With r²SCAN+rVV10, we obtain for InGeS3 in C2/m, monoclinic a vibrational Helmholtz energy A_vib at 50 K of 38 meV/atom, a vibrational Helmholtz energy A_vib at 100 K of 34 meV/atom, a vibrational Helmholtz energy A_vib at 200 K of 16 meV/atom, a vibrational Helmholtz energy A_vib at 298 K of -11 meV/atom, a vibrational Helmholtz energy A_vib at 600 K of -137 meV/atom and a vibrational Helmholtz energy A_vib at 1000 K of -362 meV/atom.

With r²SCAN, we obtain for ScGa7N8 in Cm an elastic stiffness C46 of 2.1 GPa.

Calculations on Y2GeWO8 in I-4, tetragonal with r²SCAN yield a powder d_eff of 2.31 pm/V, a maximum SHG coefficient d for parallel pump and harmonic polarizations of 3.15 pm/V and a Miller's ratio of 0.071 pm/V.

With r²SCAN with spin–orbit coupling, we obtain for Zn7CdSe8 in F-43m, cubic an undoped Seebeck coefficient at 900 K in the density-of-states scattering model of -859 μV/K.

With r²SCAN, we obtain for Ga6Ca5O14 in Cmc21, orthorhombic an elastic stiffness C44 of 47.8 GPa, an elastic stiffness C55 of 24.5 GPa and an elastic stiffness C66 of 30.9 GPa.

With r²SCAN, we obtain for Ti2C in Fd-3m a directionally averaged linear thermal expansion coefficient αL at 1000 K of 5.7 ×10⁻⁶ K⁻¹ and a directionally averaged linear thermal expansion coefficient αL at 1300 K of 5.7 ×10⁻⁶ K⁻¹.

Calculations on Ir3VY2 in R-3m, rhombohedral with PBEsol with spin–orbit coupling yield a superconducting energy gap of 0.018 meV, a superconducting London penetration depth of 56 nm, a superconducting coherence length of 3600 nm, an electronic specific heat coefficient γ including electron-phonon enhancement of 13 mJ/(K² mol of formula units), a total DOS at the Fermi level (both spins) of 0.66 per eV per atom and an intraband plasma frequency Ωp of 4.1 eV.

With r²SCAN+U, we obtain for MnBiSbO6 in P-31c, trigonal (300 K) a lattice thermal conductivity of 5.7 W/m·K, a κ_lat without phonon-isotope scattering of 5.7 W/m·K, a phonon thermal conductivity for a grain size of 100 nm of 4.3 W/m·K, a lattice thermal diffusivity of 2.3 mm²/s, a constant-volume volumetric heat capacity ρc_v of 2.46 MJ/(m³ K) and an anharmonic phonon linewidth as a percentage of phonon frequency (weighted by heat capacity) of 1.1.

Calculations on Ag2TeS3 in Cc, monoclinic with r²SCAN (remark: signs depend on the cell's orientation) yield a piezo coefficient d31 of -0.1 pC/N, a piezo coefficient d32 of 3.1 pC/N, a piezo coefficient d33 of 18.0 pC/N and a piezo coefficient d35 of -27.6 pC/N.

When CoBa3Sb2O9 (P63/mmc) is measured, the volume is 14.29 Å³/atom (diffraction). Calculations on 6H-perovskite CoBa3Sb2O9 with r²SCAN+U yield an atomic volume of 14.4 A^3/atom.

With r²SCAN+rVV10, we obtain for SnCsSe2S in P-1, triclinic an RMS atomic displacement (Cs, a axis, 298 K) of 0.152 angstrom, a Cs rms displacement from equilibrium along b, ⟨u_b²⟩^(1/2), at 298 K of 0.200 angstrom, an rms vibrational amplitude of cesium in the c direction at 298 K of 0.180 angstrom, an RMS atomic displacement (Sn, a axis, 298 K) of 0.107 angstrom, a Sn rms displacement from equilibrium along b, ⟨u_b²⟩^(1/2), at 298 K of 0.120 angstrom and an rms vibrational amplitude of tin in the c direction at 298 K of 0.160 angstrom.

Calculations on valence-band holes in InCuY2S4 in Cmcm, orthorhombic with HSE06 with spin–orbit coupling yield a Seebeck coefficient α for a doping density of 1e+18/cm³ at 600 K of 534 μV/K, a Seebeck coefficient α for a doping density of 1e+19/cm³ at 600 K of 338 μV/K, a Seebeck coefficient α for a doping density of 1e+20/cm³ at 600 K of 161 μV/K and a Seebeck coefficient α for a doping density of 1e+21/cm³ at 600 K of 83 μV/K.

Calculations on Er2Na2B2TeO10 in P21/c, monoclinic (300 K) with r²SCAN yield a κL,a of 2.8 W/m·K, a phonon thermal conductivity along b of 3.6 W/m·K and a lattice thermal conductivity along [001] of 4.3 W/m·K.

Calculations on Cr2Cs6O7 in P21/c, monoclinic with r²SCAN+U yield an averaged Cs self-IFC of 41 N/m, an averaged Cr self-IFC of 499 N/m and an averaged O self-IFC of 160 N/m.

With r²SCAN+U, we obtain for NbFeBa2O6 in P63/mmc, hexagonal (600 K) a frequency below which phonons contribute 50% of κL of 58 cm-1 and a frequency below which phonons contribute 90% of κL of 220 cm-1.

As measured, ZnSiO3 (amorphous) has a refractive index of 1.65 (at 589 nm). Calculations on ZnSiO3 in Pbca with HSE06 yield a clamped-ion dielectric permittivity ε(∞) of 2.94, a real part of the refractive index of 1.72, a birefringence of 0.034, a below-bandgap Fresnel reflectance of 0.069 and an electronic polarisability of 5.20 Å³ per formula unit.